DFT results

## BaSrCaFeSe$_{6}$ in F-43m
PBEsol results
V/N: 26 Å^3/atom

## CoBiS in Pmn2$_{1}$, under biaxial strain of +0.75% in the (010) plane
r2SCAN results
DOS near E$_{F}$ (about ±0.2 eV): 0.266 states/eV per atom
total energy per atom referenced to zero strain: 1.183 meV per atom
average in-plane stress (tensile positive): 1.406 GPa

## Zr2Co2Ag in Immm, +1.5% biaxial strain in the (001) plane, other dimensions held
TM results
DOS near E$_{F}$ (about ±0.2 eV): 0.689 states/eV per atom
spin polarisation of the electronic states near the Fermi level: 5.66 %
maximum site-projected spin moment: 0.649 μ_B

## SiSe in Cmc21
r2SCAN+D3(BJ) results
theoretical band gap: 0.6 eV

## Zr$_{2}$NbN$_{3}$ in Immm
r2SCAN results
DOS near E$_{F}$ (about ±0.2 eV): 0.333 states/eV per atom
ħω_p (directional average): 7.420 eV
ρ × λ (directional average): 7.801 10⁻¹⁶ Ω m²

## Mg$_{2}$SnGeN$_{4}$ in Pmn2$_{1}$
HSE06 results
V/N: 13 Å^3/atom

## 2H-WSe$_{2}$ in P6$_{3}$/mmc, at 1.5 GPa
LDA results
V/N: 19 Å^3/atom
expt.: WSe2 (P63/mmc) at ambient pressure: volume = 20.15 Å³/atom (diffraction)

## NiB in Pnma
PBEsol results
electron-phonon coupling constant λ: 0.300
electron mean free path at 300 K: 7.251 nm

## IrZn$_{2}$ in P-62m
PBEsol results
DOS near E$_{F}$ (about ±0.2 eV): 0.426 states/eV per atom

## HfZrMoRh in F-43m
PBEsol results
DOS near E$_{F}$ (about ±0.2 eV): 0.832 states/eV per atom
mean Fermi speed: 3.834 10⁵ m/s
Hill-averaged shear modulus G$_{H}$: 78.44 GPa
modulus of elasticity (Hill average): 205.7 GPa
second-order elastic constant C$_{11}$: 330.4 GPa
second-order elastic constant C$_{12}$: 106.6 GPa

## Pt2SeS in Fmmm, -2.25% uniaxial strain along [100], other dimensions held
DD-r2SCANH results
theoretical band gap: 1.0 eV

## YGaF$_{6}$ in Fm-3m
DD-r2SCANH results
theoretical E$_{g}$ (direct): 13.10 eV

## TaNbAsP in Imm2
HSE06 results
theoretical band gap: 0.0 eV

## Na$_{2}$PtF$_{6}$ in Fm-3m
vdW-DF2 results
direction-averaged hole mass m$_{h}$ (harmonic mean): 3.384 m_e
Hill-averaged shear modulus G$_{H}$: 15.30 GPa
modulus of elasticity (Hill average): 40.73 GPa
second-order elastic constant C$_{11}$: 60.33 GPa
second-order elastic constant C$_{12}$: 29.98 GPa

## Hf$_{3}$TaO in Pm-3m, +3% [110] uniaxial strain
HISS+SOC results
theoretical band gap: 0.0 eV

## Ba$_{2}$Sr$_{2}$Ca$_{4}$Si$_{3}$Ge in I4mm
r2SCAN results
theoretical band gap: 0.5 eV

## Na$_{3}$Ag$_{2}$AuF$_{6}$ in C2/m, under biaxial strain of -0.8% in the (001) plane
r2SCAN results
largest Ag–ligand distance in the first coordination shell: 2.075 angstrom
(001) out-of-plane strain: 0.366 %

## Mg3AgGa2Al3 in P-62m
SevenNet-0 (machine-learned potential) results
V/N: 19 Å^3/atom

## Ca$_{2}$PoTe in P4/mmm
HSE06 results
remark: doubtful: it includes the strain energy of another functional's geometry
energy of mixing ΔE$_{mix}$ (reference states: CaPo and CaTe, both in space group Fm-3m): 5.525 meV per atom

## Pt in P6$_{3}$/mmc
TM results
V/N: 15 Å^3/atom
expt.: Pt (Fm-3m): volume = 15.08 Å³/atom (diffraction)

## ordered Ta$_{0.5}$Nb$_{0.5}$Cr$_{2}$ in I-4m2
HSE06 results
theoretical band gap: 0.0 eV

## BaAu$_{5}$Zn in I-4m2
HSE06 results
V/N: 21 Å^3/atom

## Sb$_{2}$O$_{2}$Se in I4/mmm
SevenNet-0 (machine-learned potential) results
Hill-averaged shear modulus G$_{H}$: 24.10 GPa
modulus of elasticity (Hill average): 65.53 GPa
second-order elastic constant C$_{11}$: 134.8 GPa
second-order elastic constant C$_{12}$: 80.28 GPa
second-order elastic constant C$_{13}$: 44.83 GPa
second-order elastic constant C$_{33}$: 107.0 GPa

## Ca2Hg2SiGe in P-6m2
HSE06 results
E$_{f}$: -0.4 eV/atom

## Sc$_{2}$MnOs$_{2}$Sn in P-3m1
r2SCAN+rVV10 results
net spin moment: 0.5 μB per atom

## h-BN in P63/mmc, +1.5% shear strain between [11-20] and [1-100]
HISS results
theoretical E$_{g}$ (direct): 6.722 eV
expt.: BN (hexagonal (h-BN), P63/mmc): smallest direct gap = 6.4 eV (film, 300 K, photocurrent spectroscopy)

## AgLaZnIn$_{2}$ in I4mm
r2SCAN results
DOS near E$_{F}$ (about ±0.2 eV): 0.469 states/eV per atom
ħω_p (directional average): 5.003 eV
free-carrier plasma energy in the ab plane: 5.282 eV
ω$_{p}$ ∥ c: 4.392 eV
ρ × λ (directional average): 14.18 10⁻¹⁶ Ω m²
ρ$_{0λ}$ within the basal plane: 12.93 10⁻¹⁶ Ω m²

## Cu3VS2Te2 in Cmm2
PET-OMAD-S (machine-learned potential) results
V/N: 22 Å^3/atom

## TiCrNiAl in F-43m, +1.2% [001] uniaxial strain
MACE-MPA-0 (machine-learned potential) results
total energy per atom referenced to zero strain: 0.835 meV per atom
stress along the uniaxial loading direction (positive for tension): 1.605 GPa

## As$_{4}$Se$_{4}$Br$_{3}$Cl in Cm
PET-MAD-S 1.6+D3(BJ) (machine-learned potential) results
Hill-averaged shear modulus G$_{H}$: 16.94 GPa
modulus of elasticity (Hill average): 41.79 GPa
Hill-averaged Poisson ratio: 0.234

## Pb$_{7}$Sn$_{3}$ in C2/m
PBEsol results
V/N: 29 Å^3/atom

## GaBP$_{2}$ in R3m
r2SCAN results
E$_{f}$: -0.2 eV/atom